Calculated properties

ZrNbGaC [P-6m2], P-6m2 order with 0% unlike pairs; GGA-PBEsol; formation energy: -0.69 eV atom⁻¹
Sn4SiCGe4 [P1, triclinic], -0.5% isotropic strain within the (001) plane; GFN1-xTB (tight binding); cell volume per atom: 23.0 Å3/atom
PdNiSn2 [P4mm], +1.5% biaxial strain in the (001) plane; DFT-LDA; computed E_gap: 0.00 eV
HfTi2S6 [P-31m]; LAK; computed E_gap: 0.70 eV
SrMg4O5 [C2/m]; MACE-MPA-0 (machine-learned potential); formation energy: -2.71 eV atom⁻¹
Na2MgZrSeS3 [C2/m], C2/m order with 50% unlike pairs; r²SCAN; conduction-band effective mass: 0.60 m_0
TiAl2Pt [P4/mmm, tetragonal]; PET-OMat-S (machine-learned potential); K_0: 141 GPa
YFe2Ge2 [I4/mmm, tetragonal]; PBEsol+DMFT; maximum dynamically screened moment of a d shell in the paramagnetic state: 0.618 μB; largest instantaneous d-electron local moment: 1.834 μB; quasi-particle mass in units of the bare band mass: 1.683
HgPtF6 [R-3]; MACE-MPA-0 (machine-learned potential); cell volume per atom: 15.1 Å3/atom
P3Se4 [R-3m, rhombohedral]; optB86b-vdW (remark: doubtful: it includes the strain energy of another functional's geometry); formation energy: 0.13 eV atom⁻¹
PtNi4In [P-6m2]; PBEsol+DMFT; maximum dynamically screened moment of a d shell in the paramagnetic state: 0.271 μB; largest instantaneous d-electron local moment: 1.034 μB; quasi-particle mass in units of the bare band mass: 1.840
Sr2Ca2MgCdP4 [Cm, monoclinic], [100] axis strained uniaxially by +2%; MACE-MPA-0+D3(BJ) (machine-learned potential); strain energy per atom: 2.080 meV atom⁻¹; σ (uniaxial, tension positive): 1.403 GPa
WMoIr2Ru4 [Amm2, orthorhombic]; r²SCAN (remark: without LO-TO splitting); ω_max(Γ): 241 cm⁻¹
HgZn5S5Se [P3m1, trigonal]; r²SCAN; single-crystal elastic constant C33: 143.9 GPa; single-crystal elastic constant C44: 24.70 GPa; Hill-averaged Poisson ratio: 0.318; polycrystalline P-wave velocity: 4.691 km s⁻¹; v_t (polycrystal): 2.424 km s⁻¹; Debye characteristic temperature from elastic data: 292.8 K
PbO2 [Fm-3m]; HSE06+D3(BJ); computed E_gap: 0.00 eV; vs experimental value: PbO2 (β, P42/mnm): optical gap = 1.7 eV
GaAl2P2As [P3m1, trigonal]; r²SCAN; conduction-band effective mass: 0.40 m_0
C3H3N3S3 [P-1, triclinic]; HSE12s; computed direct gap E_g,dir: 3.175 eV
In3Ga2P4As [I-4m2], at 6 GPa; GFN1-xTB (tight binding); cell volume per atom: 23.0 Å3/atom
Nb4Al3 [P6/mmm, hexagonal]; PET-OMAD-S (machine-learned potential); frequency of the lowest Γ-point optical mode (negative values denote imaginary frequencies): 118.6 cm⁻¹
MoO2 [Pbcn]; BLYP; electronic density of states near the Fermi level (within about 0.4 eV): 0.397 states/eV per atom
Ta2Si [I4/mcm, tetragonal]; GGA-PBEsol; cell volume per atom: 15.8 Å3/atom
CoNi3Pd4 [R3m, rhombohedral]; MACE-MPA-0 (machine-learned potential); frequency of the lowest Γ-point optical mode (negative values denote imaginary frequencies): 46.46 cm⁻¹
SrMoPO2 [P4/mmm, tetragonal], under 12 GPa pressure; GGA-PBEsol; electronic density of states near the Fermi level (within about 0.2 eV): 0.293 states/eV per atom
CdHg3STe3 [Pmm2]; PET-OMAD-S (machine-learned potential); frequency of the lowest Γ-point optical mode (negative values denote imaginary frequencies): 11.22 cm⁻¹
chalcopyrite AgGaS2, +1.6% equibiaxial strain in (100), other strain components zero; GGA-PBEsol; conduction-band effective mass: 0.13 m_0
Ca2AlCrF10 [P-1]; HSE; cell volume per atom: 13.8 Å3/atom
Pb2HfSnO6 [P4/mmm, tetragonal]; r2SCAN+rVV10; lowest photon energy hν with α ≥ 10 μm⁻¹: 3.917 eV; 589 nm reflectivity: 18.53 %; index of refraction at 589 nm: 2.512; extinction coefficient at 589 nm: 0.000; index of refraction at 193 nm: 2.317; extinction coefficient at 193 nm: 1.588
Al4CO4 [Cmc2_1, orthorhombic], [001] axis strained uniaxially by +1.5%; MACE-MPA-0 (machine-learned potential); cell volume per atom: 12.7 Å3/atom; vs experimental value: unstrained Al4CO4 (Cmc21): volume = 12.46 Å³/atom (diffraction)
ThZrTiO6 [Cm], +1.6% uniaxial strain along [100]; HSE06+BSE (remark: doubtful); lowest direct exciton binding energy: 0.918 eV; spectral position of the lowest-energy bright exciton: 4.214 eV; BSE refractive index at 589 nm: 2.217
YScO3 [Pnma], -1% uniaxial strain along [001]; r²SCAN; lowest photon energy hν with α ≥ 10 μm⁻¹: 5.448 eV; 589 nm reflectivity: 12.90 %; index of refraction at 589 nm: 2.121; extinction coefficient at 589 nm: 0.000; index of refraction at 193 nm: 2.854; extinction coefficient at 193 nm: 0.987
SiI3At [Pmn2_1, orthorhombic], under 2 GPa pressure; HSE06+D3; cell volume per atom: 38.2 Å3/atom
Ag7Cu [Fm-3m, cubic]; MACE-MPA-0 (machine-learned potential); polycrystalline P-wave velocity: 3.557 km s⁻¹; v_t (polycrystal): 1.688 km s⁻¹; Debye characteristic temperature from elastic data: 218.3 K